{"compound": "face-centered cubic palladium", "method": "LAK", "average volume per atom [Å3/atom]": 16, "experimental value": "volume 14.75 Å³/atom (diffraction)"}